First-principles data

| Formula | Space group | Case | Theory | Remark | Result | observed |
|---|---|---|---|---|---|---|
| Ta2W3Mo2 | Fmm2 | - | WC | doubtful: it includes the strain energy of another functional's geometry | formation energy from the elements -0.06 eV per atom | - |
| Cu-Sn compound Cu3Sn | P63/mmc | (0001) face, 4.3 Å thick film | GGA-PBE | - | surface formation energy 0.89 J/m^2 | - |
| MoSeTe | Cm | sheet, 2 layers | vdW-DF-C09 | doubtful | electron affinity 4.27 eV | - |
| Fe-Co-Ni compound FeCoNi | Imm2 | - | PET-OMat-S (machine-learned potential) | - | atomic volume 11.1 Å³ per atom | - |
| silver bismuth oxide (AgBiO3) | R-3 | - | GGA-PBEsol | - | formation energy from the elements -0.60 eV per atom | - |
| FeB-type HfSi (100) surface | - | 13.6 Å thick film | GGA-PBEsol | - | average nearest-neighbor distance ⟨dNN⟩ 2.546 Å; vertical distance between the film's topmost and bottommost nuclei 12.02 Å; minimum distance between any two atoms 2.418 Å | - |
| gallium carbide (Ga13C2) | R-3m | neutral hydrogen at an interstitial site (H_i), supercell size: 30 atoms, chemical potential limit: Ga-rich | PBE+D3 | doubtful: it includes the strain energy of another functional's geometry | ΔEf 0.23 eV | - |
| BaPCl | Cc | S substituting for Cl, under -3% of biaxial strain in the (001) plane (on the ordered crystal's own axes), 25% S | GGA-PBEsol | doubtful | net magnetic moment of the simulation cell (spin only) 0.308 μB; largest on-site spin moment 0.077 μB | - |
| CsGaS2-mC16 | C2/c | - | PET-OMat-S+D3(BJ) (machine-learned potential) | - | atomic volume 30.7 Å³ per atom | volume 30.83 Å³/atom (diffraction) |
| sodium yttrium sulfide (NaYS2) | R-3m | neutral sodium self-interstitial (Na_i), supercell of 28 atoms | r²SCAN | - | largest displacement of a host atom 0.409 Å | - |
| Rb2SiF6 (110) surface | Fm-3m | 9.1 Å thick film | r²SCAN | - | ionization energy 8.52 eV | - |
| GeSb2Se4 | R-3m | neutral germanium vacancy defect (Vac_Ge), supercell of 28 atoms | SCAN | - | DOS near EF (about ±0.4 eV) 0.371 states/eV per atom | - |
| Sc2CO | P-6m2 | (11-20) surface, 7.5 Å film | GGA-PBEsol | - | surface formation energy 1.31 J/m^2 | - |
| WMoS2Te2 | P-6m2 | Ta substituting for Mo, 1 in 4 | SCAN | doubtful: it includes the strain energy of another functional's geometry | substitution energy -1.43 eV | - |
| lead bromide (PbBr2) | - | sheet | GGA-PBEsol | - | electron affinity 4.15 eV | - |
| tantalum silicide (TaSi2) | P3112 | neutral carbon at an interstitial site (C_i), supercell size: 27 atoms, chemical potential limit: Ta-rich | MACE-MPA-0 (machine-learned potential) | - | ΔEf 3.45 eV | - |